Formula & Symmetry & Case & Theory & Volume [Å³ per atom] & observed \\
\hline
Ag$_2$Sc & I4/mmm & uniaxially strained by +1.5% along [110] & WC & 18.2 & - \\
Sc4YAl2N7 & R3m & - & GGA-PBE & 11.1 & - \\
ScZn3Ag4 & Im-3m & - & PET-MAD-S 1.6 (machine-learned potential) & 16.8 & - \\
Hf3ZrS8 & P-4m2 & - & MACE-MPA-0 (machine-learned potential) & 20.7 & - \\
wurtzite GaSb & P6$_3$mc & (10$\bar{1}$0) in-plane biaxial strain of +2% & PET-OMat-S (machine-learned potential) & 30.9 & - \\
L12 Ni$_3$Si & - & - & LDA & 10.1 & - \\
ordered W$_{0.6}$Mo$_{0.4}$Si$_2$ & C2/m & - & GGA-PBE & 13.6 & - \\
C$_5$Eu$_2$Ho$_2$ & Pbam & - & PBE+U & 17.8 & - \\
ordered Ta$_{0.375}$Nb$_{0.625}$N & Pm & at a pressure of 4 GPa & PET-OMAD-S (machine-learned potential) & 10.3 & - \\
N$_6$TaW$_5$ & Pm & (001) in-plane biaxial strain of +1.6% & PET-OMat-S (machine-learned potential) & 10.6 & - \\
MgSnN2 & R3m & +2% biaxial strain in the (11-20) plane & GGA-PBEsol & 14.5 & - \\
S$_2$Ti & P$\bar{3}$m1 & (0001) in-plane biaxial strain of +1% & LDA & 17.5 & unstrained S2Ti (P-3m1): volume 19.14 Å³/atom (diffraction) \\